Simulation summary

At the LDA level, the (100) surface of LaSe2 (space group Immm) (4.3 Å film) shows an EA of 3.7 eV.

At the PBEsol+DMFT level, a neutral V-on-Ta antisite (site 1 of 2) in Ta2WVS8 (space group P3m1) (36-atom cell) shows a largest long-lived d-shell local moment in the paramagnetic state of 1.200 μB and a maximum equal-time d-shell moment of 2.055 μB.

At the HSE06 level, the (11-20) surface plane of Mo2Ru4CuAl (space group R-3m, no. 166) (d_slab = 8.5 Å) (remark: doubtful: it includes the strain energy of another functional's geometry) shows a surface energy of 3.0 J/m^2.

At the r2SCAN+D3(BJ)+SOC level, the (101) surface plane of NbAu4 (space group I4/m, no. 87) (d_slab = 10.5 Å) shows an average DOS within approximately ±0.2 eV of the Fermi level of 0.564 states/eV per atom.

In experiments on undoped LiNbO3 (R3c), the band gap is 4.0 eV (approximate value). At the HSE06 level, a lutetium substitutional on niobium (LuNb) in rhombohedral LiNbO3 (space group R3c, no. 161) (1 out of 8) shows a calculated widest DOS gap near the Fermi level EF of 2.354 eV, a calculated electronic gap between occupied and empty levels of 1.898 eV, a total magnetic moment per cell of 2 μB and a max. atomic spin moment ms of 0.791 μB.

At the PET-MAD-S 1.6 (machine-learned potential) level, the (110) surface plane of Hf2RuZn (space group P4/mmm, no. 123) (d_slab = 11.4 Å) shows a surface energy of 1.9 J/m^2.

Measurements on undoped Ba5Nb4O15 (P-3m1) find a band gap of 3.91 eV (powder, diffuse reflectance onset). According to HSE06, a lithium substitutional on niobium (LiNb) (3-fold site) in Ba5Nb4O15 (space group P-3m1, no. 164) (1 out of 4) has a calculated widest DOS gap near the Fermi level EF of 1.768 eV, a calculated electronic gap between occupied and empty levels of 0.000 eV, a total magnetic moment per cell of 2 μB and a max. atomic spin moment ms of 0.562 μB.

According to rev-vdW-DF2, a neutral tellurium vacancy (VTe) in ZrPtSe2Te2 (space group P-3m1, no. 164) (24 atoms per supercell, pure elements as reference) has a formation enthalpy of 1.7 eV.